Calculated properties

When ZrCuSi₂ (P4/nmm, No. 129) is calculated with DFT (r2SCAN), the lattice constant a is 3.687 Å, the lattice constant c is 9.105 Å, the density is 5.660 g/cm³, the mean distance to the nearest neighbour is 2.534 Å, the shortest distance from Cu to its first shell of neighbours is 2.387 Å and the longest distance from Cu to its first shell of neighbours is 2.607 Å.

In experiments on Na2SiO3 (Cmc21), a = 10.43, b = 6.02, c = 4.81 Å (diffraction, on the paper's own axes) and the density is 2.614 g/cm³. We ran DFT (PBEsol) on Na₂SiO₃ (Cmc2₁, No. 36) and found that its lattice constant a is 10.55 Å, its lattice constant b is 6.097 Å, its lattice constant c is 4.819 Å, its density is 2.616 g/cm³ and its mean distance to the nearest neighbour is 1.851 Å.

We ran DFT (PBE) on ordered Sn₀.₅Ge₀.₅S₀.₂₅Te₀.₇₅ (Cm, No. 8) (-1% (010) biaxial strain) and found that its lattice constant a is 7.618 Å, its lattice constant b is 4.297 Å, its lattice constant c is 14.14 Å, its density is 5.845 g/cm³, its mean distance to the nearest neighbour is 2.821 Å and its shortest distance from Sn to its first shell of neighbours is 2.753 Å.

When ZrTa₆C₇ (R3̄m, No. 166) (at 4 GPa) is calculated with DFT (PBEsol), the lattice constant a is 3.147 Å, the lattice constant c is 54.00 Å, the density is 13.56 g/cm³, the mean distance to the nearest neighbour is 2.218 Å, the shortest distance from Ta to its first shell of neighbours is 2.205 Å and the longest distance from Ta to its first shell of neighbours is 2.220 Å.

When Y₅Fe₄Si₆ (Immm, No. 71) is calculated with DFT (PBE), the lattice constant a is 4.001 Å, the lattice constant b is 9.723 Å and the lattice constant c is 13.87 Å.

When W₂MoN₃ (Amm2, No. 38) (+3% (010) biaxial strain) is calculated with DFT (PBE), the lattice constant a is 2.974 Å, the lattice constant b is 2.819 Å, the lattice constant c is 15.39 Å, the density is 13.02 g/cm³, the mean distance to the nearest neighbour is 2.217 Å and the shortest distance from N to its first shell of neighbours is 2.211 Å.

We ran DFT (PBE) on Pb2SnSe2Te (P3m1) (at 1.5 GPa) and found that its lattice constant a is 4.396 Å, its lattice constant c is 10.77 Å, its density is 7.546 g/cm³, its mean distance to the nearest neighbour is 3.072 Å and its mean distance from the Pb site to its 6 nearest neighbours is 3.121 Å.

In experiments on CaF2 (Pnma), a = 6.018, b = 3.614, c = 7.023 Å (single crystal, single-crystal X-ray diffraction, on the paper's own axes). In experiments on unstrained CaF2 (Fm-3m), the density is 3.18 g/cm³ (natural). We ran DFT (r2SCAN) on cotunnite-type CaF₂ (uniaxial strain ∥ [010]: -3%) and found that its lattice constant a is 5.979 Å, its lattice constant b is 3.457 Å, its lattice constant c is 7.056 Å, its density is 3.555 g/cm³, its mean distance to the nearest neighbour is 2.322 Å and its shortest distance from Ca to its first shell of neighbours is 2.273 Å.